Simulation summary

At the DFT (r2SCAN) level, V2Fe7 (space group P-3m1) shows a mean energy of a set of vacancies of 2.28 eV.
According to DFT (r2SCAN), the (021) surface of Ca3Au (space group Pnma) has a work function of 2.85 eV.
At the DFT-PBEsol level, ZrSi2 (space group Cmcm) shows a shear modulus of 103 GPa and a Young's modulus of 247 GPa. As measured, it has a Young's modulus of 234.8 GPa (ceramic, 293 K, hot pressed, grain size 20-30 um).
According to DFT (r2SCAN), Co5Sn7 (space group I4mm) has a density of 8.78 g/cm³, an energy above competing phases of 84 meV/atom, a cohesive energy of 3.75 eV/atom and a states at Fermi level of 0.41 per eV per atom.
According to DFT (r2SCAN), a (10-17)-oriented LuHfN2 surface (space group R-3m) has a surface energy of 2.00 J/m².
At the the study of doping limits (r²SCAN+rVV10, against HSE06's band edges) level, tetradymite (Bi2Te2S) shows a p-type doping limit above the valence-band top of -0.10 eV and a n-type doping limit below the conduction-band bottom of -0.28 eV.
At the DFT-PBEsol level, CdP4 (space group P21/c) shows a calculated least direct gap of 0.34 eV. In the lab, it shows a band gap of 0.91 eV.
At the r²SCAN+rVV10 level, La3CuSiS7 (space group P63) shows a shear modulus of 37 GPa and a Young's modulus of 94 GPa.
At the DFT (r2SCAN) level, a (021)-oriented Zr2V3Si4 surface (space group Pnma) shows a surface energy of 2.32 J/m².
According to DFT (r2SCAN), a (001)-oriented Ca3Zr2O7 surface (space group Cmcm) (remark: may be polar) has a surface energy of 2.92 J/m².
According to r²SCAN+rVV10, Sr3CdO4 (space group Pm-3m) has a volume of 15.9 Å³ per atom.
At the r²SCAN+U level, NiB2O4 (space group C2/c) shows a calculated least direct gap of 4.05 eV.
At the hybrid DFT (HSE06) level, GaCrO3 (space group R-3) shows a calculated least direct gap of 5.12 eV.
According to DFT (r2SCAN), a (111)-oriented NiZnAl4 surface (space group I41/amd) (spin-unpolarized) has a work function of 4.44 eV.
At the DFT (r2SCAN) level, cubic RuTe2 shows a volume of 22.2 Å³ per atom. In the lab, it shows a volume of 21.75 Å³/atom (diffraction).
According to hybrid DFT (HSE06), Ag3VO4 (space group I-42m) has a calculated least direct gap of 2.35 eV and a calculated band gap with spin-orbit coupling of 1.98 eV.
According to DFT (r2SCAN), Zr5Pb2C3 (space group R-3m) has a net moment of 0.00 μB per atom.
According to hybrid DFT (HSE06), Sc2Zr5O13 (space group R3) has a calculated band gap of 5.57 eV.
According to DFT (r2SCAN), CaBN (space group Cmcm) has a bulk modulus of 105 GPa.
According to DFT-PBEsol, a (211)-oriented L12 Pd3Sn surface has a work function of 4.64 eV.
At the DFT (r2SCAN) level, a (110)-oriented NiWO4 surface (space group P2/c) shows a surface energy of 0.99 J/m².
At the r²SCAN+rVV10 level, BiAsS3 (space group Pnma) shows a net moment of 0.00 μB per atom.
According to hybrid DFT (HSE06), Cd5OS4 (space group I-4) has a calculated band gap of 1.75 eV.
At the r²SCAN+rVV10 level, Ru2NbAl (space group Fm-3m) shows a shear modulus of 138 GPa and a Young's modulus of 350 GPa.